Computed values

Q: What does PBE give for LaPd2In (Fm-3m)?
A: The formation energy is -0.7 eV per atom.

Task: estimate the r2SCAN result for orthorhombic CdTlNaF6 (#44).
Answer: volume 13 Å³ per atom

As measured, VKO3 (Pbcm) has a band gap of 3.1 eV (powder, 295 K, diffuse reflectance).
Q: What does DD-r2SCANH give for orthorhombic VKO3 (#57)?
A: The calculated band gap is 6.3 eV.

Task: estimate the r2SCAN+rVV10 result for NaErCl4 (P2/c).
Answer: volume 26 Å³ per atom

Q: What does PET-MAD corrected by r2SCAN, by classical dynamics give for La3CuO5 (Pm) (element: O, temperature: 1200, vacancies: 2) (remark: an upper limit)?
A: The log10 of O's tracer diffusion coefficient (or its upper limit) at 1200 K with 2% of its sites empty, in dynamics under a potential corrected by DFT is -7.29 cm²/s and the log ionic conductivity of O (or its upper limit) at 1200 K with 2% of its sites empty is -2.02 log₁₀ of S/cm.

Task: estimate the PBE result for the (111) surface of TlSe (Fm-3m).
Answer: work function 4.1 eV

Task: estimate the r2SCAN result for the (212) surface of PdPtGe (Pnma).
Answer: work function 5.0 eV

Task: estimate the DFT code (r2SCAN) result for InAs–GaAs alloy (47% GaAs) doped with Zn to 10^16.1 cm⁻³, grown at 500 °C, anion share 0.2 and a hydrogen partial pressure of 10^−1 bar, with a post-growth anneal at 400 °C.
Answer: log10 of the holes per cm³ 16.29, acceptor level 0.0188 eV, log10 of the solubility per cm³ 19.55 and supersaturation -0.723 eV

Task: estimate the r2SCAN+rVV10 result for orthorhombic MnClF (#59).
Answer: density 3.26 g/cm³, energy above competing phases 55 meV/atom and cohesive energy 4.12 eV/atom

Task: estimate the r2SCAN result for rhombohedral Na3CsO2 (#160).
Answer: volume 19 Å³ per atom

Q: What does r2SCAN give for monoclinic AlTl2BS4 (#5)?
A: The volume is 24 Å³ per atom.

Q: What does r2SCAN give for the (021) surface plane of orthorhombic Pt3MgO6 (#65)?
A: The ionization energy is 6.0 eV.

Q: What does our DFT code (r2SCAN) give for phosphorus-doped ZnTe containing 15 mol% CdTe, with a dopant concentration of 10^17 cm⁻³, grown at 1000 °C and anion share 0?
A: The log10 of the holes per cm³ is 17.75 and the supersaturation is -1.46 eV.

Q: What does r2SCAN give for RbLiIn2O4 (R3m)?
A: The density is 5.85 g/cm³, the energy above competing phases is 28 meV/atom and the cohesive energy is 4.13 eV/atom.

Task: estimate the r2SCAN result for rhombohedral PtZnLa2O6 (#148).
Answer: volume 13 Å³ per atom

Task: estimate the VASP (PBEsol with hybrid band edges) result for diamond (C) containing 10^18.75 Be atoms/cm³, synthesized in 10^−3 bar of hydrogen at 900 °C and subsequently heat-treated at 575 °C (remark: hydrogen from H2 or its compound with the anion, whichever gives it the lower chemical potential; an upper limit).
Answer: log10 of the compensating charge per cm³ 12 and log10 of the solubility per cm³ 10.00

Task: estimate the r2SCAN+rVV10 result for the (110) surface of Zn2SnS4 (I-4).
Answer: surface energy 0.9 J/m²

Task: estimate the r2SCAN result for trigonal Hg4Ti2N (#164).
Answer: density 12.17 g/cm³, cohesive energy 2.89 eV/atom and states at Fermi level 0.44 per eV per atom

Task: estimate the HSE06 configuration-coordinate curves (equal parabolas), with PBE+U band edges corrected to HSE06 result for the carbon defect in Al15Ga21N36.
Answer: barrier to hole capture 0.352 eV

When AlN (P63mc) is measured, the formation enthalpy is -318 kJ/mol (298 K, Kubaschewski thermochemical tables).
Task: estimate the r2SCAN+rVV10 result for B1 AlN.
Answer: formation energy -1.5 eV per atom

Experimentally, MnAs (Pnma) has a volume of 16.73 Å³/atom (diffraction).
Q: What does r2SCAN give for α-MnAs (#194)?
A: The volume is 17 Å³ per atom.

Task: estimate the r2SCAN result for CsPb2F5 (I4/mcm).
Answer: formation energy -2.6 eV per atom

Task: estimate the HSE06 result for KLa3P2Te2 (R-3m).
Answer: calculated band gap 0.7 eV

Q: What does r2SCAN+rVV10 give for monoclinic GaTlF4 (#15)?
A: The electron self-trapping energy is 0.07 eV and the depth of the self-trapped electron's level is 2.49 eV.

Task: estimate the PBEsol Born-Oppenheimer dynamics result for Tl knocked out of GaAs.
Answer: displacement threshold 8.29 eV

Task: estimate the r2SCAN+rVV10 result for tetragonal Th4SrN5 (#129).
Answer: density 10.33 g/cm³, energy above competing phases 39 meV/atom, cohesive energy 6.85 eV/atom and states at Fermi level 0.30 per eV per atom

Task: estimate the r2SCAN+rVV10 result for the (11-20) surface plane of trigonal HgSrP2S6 (#149) (atoms: as cut).
Answer: semilocal ionisation energy 6.38 eV and semilocal electron affinity 4.60 eV

Q: What does r2SCAN+rVV10 give for the (101) surface plane of tetragonal PaLaO4 (#123)?
A: The surface energy is 1.0 J/m².

Q: What does HSE06 give for trigonal ScLiCs2I6 (#164)?
A: The calculated band gap is 3.3 eV.

Task: estimate the VASP (PBEsol with hybrid band edges) result for 4H-SiC:Al ([Al] = 10^18.7 cm⁻³, growth temperature 1700 °C, anion share 1) (remark: in holes, at the solubility limit).
Answer: log10 of the doping limit per cm³ 17.19

Task: estimate the r2SCAN result for MoIrCu (P2/m).
Answer: formation energy -0.1 eV per atom

Q: What does our DFT code (PBEsol) give for Si: silicon with 1 Pt and 1 H added, structure 06604e?
A: The energy from the start is -0.19 eV.